DFT (LDA) predicts that orthorhombic SnHf$_{3}$O$_{8}$ [Amm2, #38] has an atomic volume of 10.7 Å³ per atom.
DFT-PBEsol gives trigonal SnGe$_{3}$ [P3m1, #156] (+1.6% biaxial (0001) strain at constant perpendicular cell length) an average distance from each atom to its closest neighbor of 2.536 Å, a shortest Sn–X distance (X in the first shell) of 2.616 Å and a largest Sn–ligand distance in the first coordination shell of 2.668 Å.
DFT-r2SCAN predicts that loellingite iron diarsenide has an atomic volume of 15.0 Å³ per atom. Experimentally, it has a volume of 15.23 Å³/atom (diffraction).
DFT (LDA) gives triclinic Pt$_{2}$SSe$_{3}$ [P-1, #2] (remark: doubtful: it includes the strain energy of another functional's geometry) a relative energy vs. Pm ordering of 0.202 meV/atom.
DFT-PBEsol predicts that rhombohedral Al$_{3}$GaP$_{3}$As [R3m, #160] (+3% [0001] uniaxial strain) has a lattice parameter a of 3.876 Å, a cell parameter along the c axis of 39.37 Å, a volumetric mass density of 3.098 g/cm3, an average distance from each atom to its closest neighbor of 2.393 Å, a shortest P–X distance (X in the first shell) of 2.383 Å and a largest P–ligand distance in the first coordination shell of 2.409 Å.
r²SCAN+rVV10 predicts that tetragonal CoLiCsF$_{4}$ [P4/mmm, #123] (3 GPa) has a maximum local spin moment of 2.506 μ_B.
PBE+D3(BJ) gives In3Cu5O4 [Cm] (at 5 GPa) (remark: doubtful) a density of states N(E) averaged over approximately E$_{F}$ ± 0.4 eV of 0.188 states/eV per atom.
DFT-PBEsol gives MoCoGe [P-62m] a magnetic moment of 0.37 Bohr magnetons per atom.